First-principles data

According to GGA-PBEsol, a sheet of MnTe (remark: doubtful) has a work function φ of 4.2 eV.
According to GGA-PBEsol, Al2N3Sc (Cmc21) has a calculated VBM–CBM gap of 2.8 eV.
At the GGA-PBE level, HfSiO4 (hafnium(IV) silicate) (F-43m) ((001)-plane biaxial strain: -1.6%) shows a static dielectric constant ε_0 of 4. In experiments on unstrained HfSiO4 (amorphous), the static permittivity is 11.
At the rev-vdW-DF2 level, Mo2SeTe3 (P3m1) (+1.5% biaxial strain in the (0001) plane, other dimensions held) shows a CBM effective mass of 0.80 m_e.
According to DFT-LDA, C15 CaNi2 has a density of states within about 0.2 eV of the Fermi energy of 0.919 states/eV per atom.
At the PET-OMAD-S (machine-learned potential) level, a 2D sheet of Bi2GeS4 shows a mean in-plane stiffness (2D Young's modulus) of 64.28 N/m.
According to GGA-PBEsol, KLi7O4 (P-43m) has a direction-averaged hole mass m_h (harmonic mean) of 3.288 m_e.
At the PBEsol+U level, ilmenite-type manganese metastannate (R-3) (P = 12 GPa) shows a magnetic moment per atom of 0.0 Bohr magnetons per atom.
At the MACE-MPA-0 (machine-learned potential) level, Ru3IrO8 (P2/m) (remark: without LO-TO splitting) shows a highest-frequency Γ mode without LO–TO splitting of 605 cm^-1.
According to r²SCAN, Ag2O6SnW (R-3) has a direction-averaged hole mass m_h (harmonic mean) of 1.971 m_e.
According to rVV10, Al2NP (R3m) ((0001)-plane biaxial strain: +3%) has a calculated VBM–CBM gap of 0.0 eV.
At the r²SCAN level, Cd4Pb2S3Se3 (P3m1) shows a CBM effective mass of 0.34 m_e.
At the HSEsol level, Cd2S4SeZn3 (R3m) shows a calculated VBM–CBM gap of 2.2 eV.
According to GGA-PBEsol, AlGaIn4N6 (Cm) (uniaxial strain ε = -2% along [001]) has a maximum first-shell N–neighbour separation r_max of 2.166 Å and a mean transverse normal strain of 0.676 %.
According to PET-OMat-S (machine-learned potential), In2NiO6Ti (P-6m2) has an elastic stiffness c44 of 62.56 GPa.
According to r²SCAN, Pb2SSe3Sn2 (I4/mmm) (P = 1 GPa) has a mean atomic volume of 27 A^3/atom.
According to GFN1-xTB (tight binding), SSe3TiW (P3m1) has a mean atomic volume of 18 A^3/atom.
At the PBE+D3(BJ) level, trigonal elemental selenium ((0001)-plane biaxial strain: +1%) shows an out-of-plane strain normal to (0001) of -0.542 %.
According to PET-OMAD-S (machine-learned potential), TiWCN (R3m) has an E_form of -0.8 eV atom⁻¹.
According to GFN1-xTB (tight binding), Si9Sn (R3m) has an elastic stiffness c44 of 33.35 GPa, a Hill-averaged Poisson ratio of 0.291, a Vickers hardness H_V from an empirical formula of 5.764 GPa, a polycrystalline longitudinal sound velocity of 6.923 km s⁻¹, a transverse wave speed c_T in a polycrystalline solid of 3.757 km s⁻¹ and an elastic Debye temperature θ_D of 440.1 K.
At the GGA-PBEsol level, HfNiRu2Si4 (Pm) (uniaxial strain ε = +1% along [001]) shows a calculated VBM–CBM gap of 0.0 eV.
According to GGA-PBEsol, InN2Sc (P4/mmm) has an elastic stiffness c33 of 309.5 GPa, an elastic stiffness c44 of 130.1 GPa, a Hill-averaged Poisson ratio of 0.242, a polycrystalline longitudinal sound velocity of 7.366 km s⁻¹, a transverse wave speed c_T in a polycrystalline solid of 4.296 km s⁻¹ and an elastic Debye temperature θ_D of 621.8 K.
At the GGA-PBEsol level, HfSi4Ti3 (Pmmm) shows a mean atomic volume of 15 A^3/atom.
According to GGA-PBEsol, GeN4Si2Zn (I-4) (uniaxial strain ε = -3% along [001]) has a strain energy E_s of 2.918 meV per atom and a σ (uniaxial, tension positive) of -2.498 GPa.
At the HSE06@PBE level, InGaAl2P4 (Amm2) shows a calculated VBM–CBM gap of 2.2 eV.
According to PBE+U, Ba4F14Mn3 (P-62m) has a magnetic moment per atom of 0.2 Bohr magnetons per atom.
At the GW (G0W0 from PBE) level, MgO2Zn (P-4m2) shows a calculated VBM–CBM gap of 3.6 eV. When MgO2Zn (alloy, P63mc) is measured, the band gap is 4.5 eV (film).
At the GGA-PBE level, HfTiO4 (hafnium titanate) (P21/c) shows a CBM effective mass of 1.06 m_e.
At the MEAM (force field) level, Co6FeMn (P4/mmm) shows a bulk modulus of 200 GPa.
According to GGA-PBEsol, Ba2O6SbV (P4/mmm) has an E_form of -2.4 eV atom⁻¹.
According to DFT-LDA, Cd5S3SeTe (Imm2) has a calculated minimum direct band gap of 0.354 eV.
At the PBE+D3 level, Au6CSi2 (P-62m) (P = 16 GPa) shows a density of states within about 0.2 eV of the Fermi energy of 0.392 states/eV per atom.